## InGa4Al3Sb4As4 (No. 6)
DFT-PBEsol results
theoretical density: 4.970 g/cm³
mean distance to the closest neighbouring atom: 2.534 Å
unit-cell parameter a: 7.288 Å
unit-cell parameter b: 4.203 Å
lattice parameter c: 13.97 Å
lattice angle β of the conventional cell: 100.1 deg

## (11-20)-oriented wurtzite cadmium(II) sulfide surface, film 6.2 angstroms in thickness
DFT-PBEsol results
calculated minimum direct band gap: 2.015 eV
lab value: bulk CdS (greenockite, P63mc): band gap 2.4 eV

## (11-20)-oriented In2CO surface (No. 156), film 5.5 angstroms in thickness
PW91 results
remark: doubtful
workfunction: 4.70 eV

## Zr4Al3 (No. 65), neutral zirconium monovacancy (8-fold site), 28-atom simulation cell
rSCAN results
mean density of states in a window of roughly ±0.4 eV centred on EF: 0.641 states/eV per atom

## AuAg9In2 (No. 123), neutral gold on the indium site, 24-atom cell, chemical potentials of the pure elements
r²SCAN+D3(BJ) results
remark: doubtful: it includes the strain energy of another functional's geometry
E_f: -0.02 eV

## Al5P2As3 (R3m)
DFT-r2SCAN results
E_form: -0.67 eV/atom

## HfZrMo2W2 (No. 44)
DFT-r2SCAN results
remark: doubtful: it includes the strain energy of another functional's geometry
mixing energy relative to HfZrW4 and HfZrMo4 in the F-43m structure: 5.535 meV per atom

## K4AgAuAs2 (C2/m)
DFT-PBEsol results
remark: doubtful
mean electronic dielectric constant ε∞: 7.510
orientationally averaged refractive index in the long-wavelength limit: 2.740

## ordered Ga0.5In0.5P (No. 12), substitutional tellurium impurity at the phosphorus site, site fraction 1/18
SevenNet-l3i5 (machine-learned potential) results
ΔE_sub: -1.47 eV

## Ru7Au (No. 25), distant dopant pair
DFT-PBE results
mean density of states in a window of roughly ±0.4 eV centred on EF: 1.030 states/eV per atom

## CaZn2Sb2 (P-3m1)
DFT-PBE results
unit-cell parameter a: 4.495 Å
lattice parameter c: 7.477 Å
theoretical density: 5.260 g/cm³
mean distance to the closest neighbouring atom: 2.822 Å
minimum atomic pair distance r_min: 2.720 Å
lab value: a = 4.434, c = 7.449 Å (trigonal CaAl2Si2 type, 173 K, single crystal x-ray diffraction)

## antifluorite dipotassium sulfide
DFT-PBEsol results
unit-cell parameter a: 7.343 Å
lab value: a = 7.406 Å (cubic)

## NaLiNb2O6 (R3), F substituting for O (site 2 of 2), 8.33% F
DFT-PBEsol results
unit-cell parameter a: 5.264 Å
lattice parameter c: 14.93 Å
avg. dopant–NN distance: 2.160 Å
relative change in mean atomic volume: 0.857 %

## BeCl2 (C2/c), O substituting for Cl, 1 in 20
rev-vdW-DF2 results
remark: doubtful: it relaxed to a cell whose proportions differ from the given one's by over 8%
total magnetization of the cell: 1 μB
maximum local spin moment: 0.546 μB

## Mg3SSe2 (P3m1), (11-20) surface, 6.2 Å film
DFT-PBEsol results
conduction band minimum below the vacuum level: 3.27 eV

## CaSi (calcium monosilicide), (001) surface slab, approximately 10 Å thick
DFT-PBEsol results
remark: doubtful
mean density of states in a window of roughly ±0.2 eV centred on EF: 0.245 states/eV per atom

## CuI (P4/nmm), sheet, 5 layers
PBE+D3(BJ) results
cleaving energy: 0.37 J m-2

## HfZr2CN2 (No. 156), substitutional lead impurity at the zirconium site (next to 6 N), site fraction 1/8
DFT-PBEsol results
mean density of states in a window of roughly ±0.4 eV centred on EF: 0.230 states/eV per atom

## 1T-SnSe2 (P-3m1), sheet, 5 layers
DFT-r2SCAN results
conduction band minimum below the vacuum level: 5.33 eV
lab value: SnSe2 (P-3m1): electron affinity 5.18 eV (n-type)

## SrCuNiAs2 (No. 119), substitutional germanium impurity at the arsenic site, site fraction 1/10
DFT-r2SCAN results
mean density of states in a window of roughly ±0.4 eV centred on EF: 0.369 states/eV per atom

## (110)-oriented L10 iron platinum surface, film 9.5 angstroms in thickness
WC results
net spin moment: 1.67 μB per atom

## ZrSi2O6 (No. 21)
MACE-MPA-0 (machine-learned potential) results
atomic volume: 17.5 A^3/atom

## spinel magnesium thiochromite, substitutional palladium impurity at the chromium site, 25% Pd-doped
DFT-r2SCAN results
remark: doubtful: the moment doesn't fit the electron count, so bands are partly filled on this k-mesh
total magnetization of the cell: 8.11 μB
maximum local spin moment: 3.012 μB

## SiC3 (No. 8)
PET-OMAD-S (machine-learned potential) results
atomic volume: 8.4 A^3/atom